First-principles data

At the LAK level, Sc2Co in I4/mcm shows a lattice parameter a of 6.502 Å and a c-axis lattice parameter of 5.706 Å. Experiment gives Sc2Co (I4/mcm) a = 6.375, c = 5.616 Å (CuAl2 type).
At the HSE06+D3 level, rock-salt europium selenide shows a top Γ-point phonon frequency ν_max with the long-range dipole-dipole (LO-TO) correction of 185 cm-1 and a LO phonon frequency at Γ of 185 cm-1. As measured, it has a zone-centre LO phonon of 182 cm⁻¹ (face centered cubic).
At the PBE0 level, monoclinic lanthanum vanadate in P21/c, No. 14 shows a lattice parameter a of 6.710 Å, a length of lattice vector b of 7.284 Å, a c-axis lattice parameter of 8.391 Å and an angle β between lattice vectors a and c of 125.58 °. In the lab, it shows b = 7.276, c = 6.724 Å (monoclinic monazite, 300 K, P21/n setting, powder XRD, on the paper's own axes).
At the r²SCAN+D4 level, BaMnO3 in P63mc (remark: in its own antiferromagnetic order) shows a total magnetic moment per atom of 0.00 μB/atom.